BaY2F8 (P4/mmm) by r2SCAN -> volume 16.7 Å³/atom
Zr₂Al₃C₄ (No. 194) by r2SCAN -> interband ε2 (0.5 eV) 0.00, interband ε2 (0.75 eV) 0.01, interband ε2 (1 eV) 0.06, interband ε2 (1.25 eV) 0.59, interband ε2 (1.5 eV) 3.0, interband ε2 (2 eV) 6.4
BaYAuTeSe₂ (No. 63) by r²SCAN+rVV10 -> electrons per atom (filled shells, Ba 5p) 6.0, band centre from the valence band top (filled shells, Ba 5p) -13.57 eV, electrons per atom (filled shells, Y 4d) 1.9, electrons per atom (filled shells, Au 5d) 9.7, band centre from the valence band top (filled shells, Au 5d) -4.25 eV, electrons per atom (filled shells, Te 5s) 1.8
CaPtAgGa₂ (No. 129) by r2SCAN -> volume 19.6 Å³/atom
Sr₃NbN₃ (No. 176) by r2SCAN -> energy above hull 80 meV/atom, cohesive energy 4.77 eV/atom, density 4.46 g/cm³
Zn₂V₂O₇ (No. 2) by r2SCAN -> electrons per atom (filled shells, Zn 3d) 9.9, band centre from the valence band top (filled shells, Zn 3d) -4.35 eV, electrons per atom (filled shells, V 3d) 2.9, band centre from the valence band top (filled shells, V 3d) -3.59 eV, electrons per atom (filled shells, O 2p) 4.9, band centre from the valence band top (filled shells, O 2p) -2.72 eV
CoC₄N₆ (No. 58) by r2SCAN -> site moments (Co) 2.56 μB; vs experiment: ordered moment 2.67 μB (for Co, neutron powder diffraction)
CsPaN₂ (No. 166) by r²SCAN shifted to the HSE06 gap -> refractive index at 589 nm (across c) 2.69, refractive index at 589 nm (along c) 2.42